First-principles data

We ran PBE0 on Mn₃CrO₆ (space group Ia3̄, #206) and found that its largest atomic magnetic moment is 3.31 μ_B and its spontaneous magnetization is 0.00 T. When K₂AgCuCl₆ (space group P2₁/c, #14) is calculated with r2SCAN+rVV10, the largest atomic magnetic moment is 0.28 μ_B, the spontaneous magnetization is 0.00 T, the magnitude of the spin polarization at the Fermi level is 0.0 % and the energy advantage of parallel spin alignment over the best alternative arrangement is -9 meV per magnetic atom. We ran r2SCAN on Gd₂Sn (space group P6₃/mmc, #194) and found that its largest atomic magnetic moment is 7.74 μ_B, its spontaneous magnetization is 2.19 T, its magnitude of the spin polarization at the Fermi level is 74 % and its energy advantage of parallel spin alignment over the best alternative arrangement is 95 meV per magnetic atom. When Fe₂Ti₃Ta₂O₁₃ (space group Pm, #6) is calculated with PBE, the largest atomic magnetic moment is 3.30 μ_B, the spontaneous magnetization is 0.00 T, the magnitude of the spin polarization at the Fermi level is 0.0 % and the energy advantage of parallel spin alignment over the best alternative arrangement is -56 meV per magnetic atom. We ran r2SCAN on LiCr2SbO6 (space group Pmn21) and found that its largest atomic magnetic moment is 2.40 μ_B, its spontaneous magnetization is 0.00 T and its energy advantage of parallel spin alignment over the best alternative arrangement is -21.1 meV per magnetic atom. We ran r2SCAN on KZnMoF6 (space group Pmma) and found that its largest atomic magnetic moment is 1.67 μ_B, its spontaneous magnetization is 0.00 T and its energy advantage of parallel spin alignment over the best alternative arrangement is -110 meV per magnetic atom. When manganese(II) oxide (space group P3, #143) is calculated with r2SCAN+U, the largest atomic magnetic moment is 4.06 μ_B, the spontaneous magnetization is 0.00 T and the energy advantage of parallel spin alignment over the best alternative arrangement is -152 meV per magnetic atom. When MnO (Fm-3m) is measured, the ordered moment is 4.892 μB (for Mn, bulk). When NaAlCrF₆ (space group Pc, #7) is calculated with PBEsol (remark: the magnetic order is undecided), the largest atomic magnetic moment is 3.06 μ_B, the spontaneous magnetization is 0.44 T and the energy advantage of parallel spin alignment over the best alternative arrangement is 0.0 meV per magnetic atom. When NbTe₂Cl₅ (space group P1̄, #2) is calculated with r2SCAN+rVV10 (remark: the magnetic order is undecided), the largest atomic magnetic moment is 0.28 μ_B, the spontaneous magnetization is 0.00 T and the energy advantage of parallel spin alignment over the best alternative arrangement is -1 meV per magnetic atom. We ran PBEsol on A15 vanadium-gallium (remark: the magnetic order is undecided) and found that its largest atomic magnetic moment is 0.07 μ_B, its spontaneous magnetization is 0.07 T, its magnitude of the spin polarization at the Fermi level is 7 % and its energy advantage of parallel spin alignment over the best alternative arrangement is 0.0 meV per magnetic atom. We ran r2SCAN on Ti₂CoH₆ (space group Fm3̄m, #225) and found that its largest atomic magnetic moment is 0.56 μ_B, its spontaneous magnetization is 0.40 T, its magnitude of the spin polarization at the Fermi level is 38 % and its energy advantage of parallel spin alignment over the best alternative arrangement is 10 meV per magnetic atom. We ran r2SCAN on lead nickelate (space group R3c, #161) and found that its largest atomic magnetic moment is 1.57 μ_B, its spontaneous magnetization is 0.00 T, its magnitude of the spin polarization at the Fermi level is 0.0 % and its energy advantage of parallel spin alignment over the best alternative arrangement is -81 meV per magnetic atom. When CrVWO₆ (space group P4₂nm, #102) is calculated with r2SCAN+U, the largest atomic magnetic moment is 2.42 μ_B, the spontaneous magnetization is 0.00 T and the energy advantage of parallel spin alignment over the best alternative arrangement is -5.9 meV per magnetic atom. When Ag₂MnTeO₆ (space group P2₁/c, #14) is calculated with PBE, the largest atomic magnetic moment is 2.58 μ_B, the spontaneous magnetization is 0.00 T and the energy advantage of parallel spin alignment over the best alternative arrangement is -7.4 meV per magnetic atom. When BaEuNb₂O₆ (space group P4/mmm, #123) is calculated with r2SCAN (remark: the magnetic order is undecided), the largest atomic magnetic moment is 6.82 μ_B, the spontaneous magnetization is 0.58 T, the magnitude of the spin polarization at the Fermi level is 3 % and the energy advantage of parallel spin alignment over the best alternative arrangement is 4 meV per magnetic atom. We ran r2SCAN on EuOs₃B₂ (space group P6/mmm, #191) and found that its largest atomic magnetic moment is 6.57 μ_B, its spontaneous magnetization is 0.84 T, its magnitude of the spin polarization at the Fermi level is 44 % and its energy advantage of parallel spin alignment over the best alternative arrangement is 15 meV per magnetic atom. We ran r2SCAN on KCu2H3O2(SeO4)2 (space group C2/m) (remark: the magnetic order is undecided) and found that its largest atomic magnetic moment is 0.72 μ_B, its spontaneous magnetization is 0.11 T and its energy advantage of parallel spin alignment over the best alternative arrangement is 0.0 meV per magnetic atom. We ran r2SCAN+rVV10 on Tl2Mn3Se4 (space group Cm) and found that its largest atomic magnetic moment is 4.12 μ_B, its spontaneous magnetization is 0.00 T and its energy advantage of parallel spin alignment over the best alternative arrangement is -277 meV per magnetic atom. We ran r2SCAN+rVV10 on lanthanum nickel manganite (space group P6₃/mmc, #194) and found that its largest atomic magnetic moment is 3.41 μ_B, its spontaneous magnetization is 0.48 T, its magnitude of the spin polarization at the Fermi level is 100 % and its energy advantage of parallel spin alignment over the best alternative arrangement is 71 meV per magnetic atom. As measured, La2NiMnO6 (B-site ordered monoclinic double perovskite, P21/c) has a saturation moment per atom of 0.425 μB (ceramic, 10 K, SQUID-VSM magnetometry). As measured, La2NiMnO6 (double perovskite) has an ordered moment of 3 μB (ceramic, for Mn, neutron diffraction). We ran r2SCAN on CsCrF3 (space group P3121) and found that its largest atomic magnetic moment is 3.06 μ_B, its spontaneous magnetization is 0.56 T and its energy advantage of parallel spin alignment over the best alternative arrangement is 19 meV per magnetic atom. We ran r2SCAN+U on AgFe₂F₃ (space group C2, #5) and found that its largest atomic magnetic moment is 3.34 μ_B, its spontaneous magnetization is 0.00 T and its energy advantage of parallel spin alignment over the best alternative arrangement is -16 meV per magnetic atom. We ran r2SCAN on MnZn₇ (space group Fm3̄m, #225) and found that its largest atomic magnetic moment is 3.40 μ_B, its spontaneous magnetization is 0.00 T, its magnitude of the spin polarization at the Fermi level is 0.0 % and its energy advantage of parallel spin alignment over the best alternative arrangement is -84 meV per magnetic atom. We ran PBE on NaCrGe₂S₆ (space group C2/c, #15) and found that its largest atomic magnetic moment is 2.66 μ_B, its spontaneous magnetization is 0.00 T and its energy advantage of parallel spin alignment over the best alternative arrangement is -1 meV per magnetic atom. When Ba₂MnSiO₆ (space group P2₁/m, #11) is calculated with r2SCAN+U (remark: the magnetic order is undecided), the largest atomic magnetic moment is 2.62 μ_B, the spontaneous magnetization is 0.24 T and the energy advantage of parallel spin alignment over the best alternative arrangement is 0.0 meV per magnetic atom.